First-principles data

With LDA, we obtain for tetragonal CoFe3 (P4/mmm, no. 123) a magnetic moment per atom of 2.28 μB per atom. When CoFe3 (phase not stated) is measured, the saturation moment per atom is 2.5 μB (approximate peak value of Fe-Co alloys near this composition).

Calculations on orthorhombic Ti2NbVSi4 (Pmmm, no. 47) with PBE+SOC yield a density of electronic states g(E) within roughly 0.2 eV on either side of the Fermi level of 0.591 states/eV per atom.

With GGA-PBEsol, we obtain for a 2D sheet of chromium(III) chloride (CrCl3) (biaxial strain ε∥ = +1.5%) a lowest q = 0 optical phonon frequency ν_opt (minus sign if imaginary) of 105.2 cm^-1.

With PET-OMat-S (machine-learned potential), we obtain for K2SnWO6 (P4/mmm) a lowest q = 0 optical phonon frequency ν_opt (minus sign if imaginary) of -43.22 cm^-1.

Calculations on monoclinic Ta2CrC3 (C2/m, no. 12) with SevenNet-l3i5 (machine-learned potential) yield a B0 of 291 GPa.

With PET-OMat-S (machine-learned potential), we obtain for hexagonal Hf2Zr3Ga (P-6m2, no. 187) a ΔHf of -0.11 eV atom⁻¹.

Calculations on WC-type NbN (P-6m2) with GGA-PBEsol yield a density of electronic states g(E) within roughly 0.2 eV on either side of the Fermi level of 0.119 states/eV per atom, a shear modulus (VRH average) of 223.4 GPa, a VRH-averaged elastic modulus E of 549.4 GPa, an elastic stiffness coefficient c11 of 595.2 GPa, an elastic stiffness coefficient c12 of 224.1 GPa and an elastic stiffness coefficient c13 of 154.8 GPa. As measured, NbN (hexagonal epsilon-NbN, P63/mmc) has a shear modulus of 200.5 GPa (ceramic, 300 K, ultrasonic interferometry). As measured, NbN (hexagonal) has a Young's modulus of 480 GPa.

With GGA-PBEsol, we obtain for monoclinic ordered Ga0.4Al0.6P (C2, no. 5) a P-site bond length averaged over the 4 nearest neighbours of 2.364 Å.

With GGA-PBEsol, we obtain for orthorhombic Al3PSb2 (Imm2, no. 44) a ΔHf of -0.23 eV atom⁻¹.

With WC, we obtain for orthorhombic ordered Ta0.5Nb0.5P (Imm2, no. 44) (remark: doubtful: it includes the strain energy of another functional's geometry) a ΔHf of -1.05 eV atom⁻¹.

With GGA-PBEsol, we obtain for hexagonal zinc sulfide (ZnS) (P6_3/mmc, no. 194) an energy relative to the R3m phase of 293.1 meV atom⁻¹.

Calculations on rock-salt SnTe (Fm-3m) (+2% biaxial strain in the (110) plane) with GGA-PBEsol yield a lowest q = 0 optical phonon frequency ν_opt (minus sign if imaginary) of -33.97 cm^-1.

With MACE-MPA-0 (machine-learned potential), we obtain for InAl3O6 (R-3) a shear modulus (VRH average) of 101.8 GPa, a VRH-averaged elastic modulus E of 262.2 GPa, an elastic stiffness coefficient c11 of 376.7 GPa, an elastic stiffness coefficient c12 of 154.3 GPa, an elastic stiffness coefficient c13 of 110.6 GPa and an elastic stiffness coefficient c33 of 356.1 GPa.

Calculations on GeSi5N8 (Pm) with GGA-PBE yield a lattice parameter a of 7.718 Å, a lattice constant b of 2.955 Å, a c-axis lattice parameter of 7.741 Å, a ρ_calc of 3.523 g/cc, a mean nearest-neighbour distance of 1.750 Å and a lattice angle β of the conventional cell of 119.8 degrees.

With revPBE, we obtain for LuScO2Br2 (P4mm) (-1.2% biaxial strain in the (001) plane) a theoretical energy band gap of 3.62 eV.

Calculations on cubic magnesium germanide (in the Mg2Si lattice) with r²SCAN yield a mean nearest-neighbour distance of 2.740 Å and a Ge-site bond length averaged over the 8 nearest neighbours of 2.740 Å.

Calculations on rhombohedral ordered ZnSe0.5Te0.5 (R3m, no. 160) (+1% equibiaxial strain in (0001)) with GGA-PBEsol yield a lattice strain perpendicular to the (0001) planes of -0.627 %.

With GGA-PBEsol, we obtain for Ge5Sn (P2/m) a V/N of 24.8 Å3/atom.

With r²SCAN, we obtain for tetragonal ordered Cd0.5Hg0.5Se (P-4m2, no. 115) a V/N of 29.3 Å3/atom.

With GGA-PBEsol, we obtain for monoclinic CoAl7 (P2/m, no. 10) (-1.5% equibiaxial strain in (001)) a V/N of 14.6 Å3/atom.

With PBE+D3, we obtain for orthorhombic disilicon dinitride oxide (Si2N2O) (Cmc2_1, no. 36) a CBM effective mass of 0.46 m0.

With PET-OMat-S (machine-learned potential), we obtain for cubic perovskite calcium titanate (+2% biaxial strain in (001), no Poisson relaxation) a strain energy per atom of 11.60 meV atom⁻¹ and an average of the two in-plane principal stresses (tension taken as positive) of 7.512 GPa.

Calculations on monoclinic VTaGe2Si2 (C2, no. 5) with GGA-PBE yield a density of electronic states g(E) within roughly 0.2 eV on either side of the Fermi level of 0.480 states/eV per atom.

Calculations on PbZrO3 (P4mm) (-1% biaxial strain in the (001) plane) with PET-MAD-S 1.6 (machine-learned potential) yield a lowest q = 0 optical phonon frequency ν_opt (minus sign if imaginary) of -52.55 cm^-1.